AgInGeTe$_4$ (I-4, #82) | MS-B86bl | electron band mass 0.14 mₑ
Ag2BeI3Br (Cm, monoclinic) | PBEsol | ε$_s$ 6.4
CuAl2-type Ta$_2$Ni (I4/mcm, #140) | rMS-RPBEl | DOS within ~0.2 eV of E$_F$ 0.953 states/eV per atom
Na$_3$CdF$_6$ (sodium cadmium fluoride) (R3, #146) | SevenNet-l3i5 (machine-learned potential) | minimum optical phonon frequency ω$_{min}$ at the Γ point (imaginary modes negative) 112.5 1/cm
HfZrTiS6 (P3m1) | rVV10 | direction-averaged hole mass m$_h$ (harmonic mean) 0.657 mₑ
Mn (R-3m, #166), biaxially strained by -2% in the (0001) plane | HSE06 | minimum optical phonon frequency ω$_{min}$ at the Γ point (imaginary modes negative) 74.19 1/cm
Ti$_4$Ta$_4$SiGe$_3$ (Amm2, #38) | MACE-MPA-0 (machine-learned potential) (remark: without LO-TO splitting) | top zone-centre optical mode 343 1/cm
SrCaMgS3 (C2/c) | evGW@r2SCAN | theoretical lowest direct band-gap energy E$_{dir}$ 5.033 eV
CaCd$_2$Zn$_2$Te$_5$ (calcium cadmium zinc telluride) (Imm2, #44) | PBEsol (remark: without LO-TO splitting) | top zone-centre optical mode 235 1/cm
TaTiC (tantalum titanium carbide) (Cm, #8) | PET-OMat-S (machine-learned potential) (remark: without LO-TO splitting) | top zone-centre optical mode 699 1/cm
AgAl$_3$As$_2$Te$_2$ (P-4m2, #115) | PET-OMAD-S (machine-learned potential) | heat of formation -0.33 eV atom⁻¹
Al3PAsSb (C222), on the lattice of Ga3PAsSb | HSE06 | theoretical band-gap energy 1.51 eV
TaSi$_3$Ge$_4$ (Pm, #6) | HLE17 | DOS within ~0.2 eV of E$_F$ 0.516 states/eV per atom
half-Heusler CoNbSb (F-43m, #216), same cell size and shape as CoZnSb | PBEsol | net spin moment 0.00 μ_B/atom
WRu$_3$Si$_4$ (tungsten ruthenium silicide) (R3, #146) | r2SCAN | crystallographic density D$_x$ 9.333 g/cm³ | nearest-neighbor distance averaged over all atoms 2.391 Å | unit cell dimension a 6.701 Å | unit cell dimension c 8.227 Å | mean Si-site bond distance (CN = 13) 2.728 Å
Sn$_2$NiF$_6$ (tin nickel fluoride) (P-3, #147) | r2SCAN+rVV10 | direction-averaged hole mass m$_h$ (harmonic mean) 3.220 mₑ | maximum local spin moment 1.743 μB
Fe$_2$CoGe (iron cobalt germanide) (P4/mmm, #123), same cell size and shape as Fe$_2$SiGe | r2SCAN+SOC | net spin moment 1.67 μ_B/atom [experiment: unstrained Fe2CoGe (F-43m): saturation moment per atom = 1.35 μB (polycrystal, 5 K, SQUID magnetometry at 5 T)]
intermetallic Ti$_3$Mo$_5$ (P-4m2, #115) | r2SCAN | phonon resistivity ρ$_{ph}$ perpendicular to c at room temperature 21.84 μΩ-cm | c-axis ρ$_e$-ph at room temperature 22.74 μΩ-cm | total EPC strength λ 0.750 | electronic mean free path ℓ at room temperature 3.181 nm
Mg2HgZnTe4 (Pmm2), on the lattice of Cd2HgZnTe4 | PET-OMAD-S (machine-learned potential) (remark: without LO-TO splitting) | top zone-centre optical mode 254 1/cm
intermetallic WFe$_3$ (Pm-3m, #221) | HSE06 (remark: doubtful: the cell isn't fully relaxed; without LO-TO splitting) | top zone-centre optical mode 325 1/cm
Ni4Sn5Ge3 (P-43m), +2.4% uniaxial strain along [001] | r2SCAN (remark: doubtful) | DOS within ~0.4 eV of E$_F$ 0.350 states/eV per atom
Zn2RhCoHf8 (I4/mmm, tetragonal) | r2SCAN | crystallographic density D$_x$ 12.59 g/cm³ | nearest-neighbor distance averaged over all atoms 2.847 Å | unit cell dimension a 4.555 Å | unit cell dimension c 21.88 Å | average distance d$_{avg}$ from Rh to the 8 nearest atoms 2.801 Å | average distance d$_{avg}$ from Co to the 8 nearest atoms 2.801 Å
6H-SiC, +3% (11-20) biaxial strain, out-of-plane dimension fixed | PBEsol (remark: without LO-TO splitting) | top zone-centre optical mode 864 1/cm [experiment: unstrained SiC (3C (zinc blende), F-43m): highest zone-centre phonon = 797.5 cm⁻¹ (292 K, FTIR reflectance)]
La$_4$C$_3$ (lanthanum carbide) (I-43d, #220) | PBEsol | average volume per atom 20.4 Å^3/atom
SnGeO$_2$ (P4/nmm, #129), +2% [100] uniaxial strain | HISS | theoretical band-gap energy 1.51 eV
intermetallic BaSrCu$_4$ (Immm, #71) | HSE06 | minimum optical phonon frequency ω$_{min}$ at the Γ point (imaginary modes negative) 53.79 1/cm
Y$_4$AsBiSb$_2$ (Cmmm, #65) | PBEsol | DOS within ~0.4 eV of E$_F$ 0.188 states/eV per atom | Hill shear modulus 39.17 GPa | Hill-averaged Young's modulus 98.54 GPa | highest Γ-point phonon frequency of the simulation cell 187.6 1/cm | ΔE$_{mix}$ vs. Cmmm Y$_4$AsSb$_3$ and Cmmm Y$_4$AsBi$_3$ -7.453 meV per atom | Poisson's ratio (Hill) 0.258
KTe (potassium telluride) (Pbam, #55), biaxially strained by -1.6% in the (001) plane | PBEsol | minimum optical phonon frequency ω$_{min}$ at the Γ point (imaginary modes negative) 12.38 1/cm
LiGeP (R3m, #160) | r2SCAN | average volume per atom 18.9 Å^3/atom
CaSc$_2$Te$_3$ (calcium scandium telluride) (P-3m1, #164) | PBEsol | heat of formation -1.32 eV atom⁻¹
RbK5P2 (P3m1), -0.75% biaxial strain parallel to (0001) | PET-OMat-S+D3(BJ) (machine-learned potential) (remark: without LO-TO splitting) | top zone-centre optical mode 176 1/cm
CaCd$_2$Al$_2$Se$_6$ (calcium cadmium aluminum selenide) (P1, #1), same cell size and shape as CaMg$_2$Al$_2$Se$_6$ | PBEsol | ε$_s$ 10.0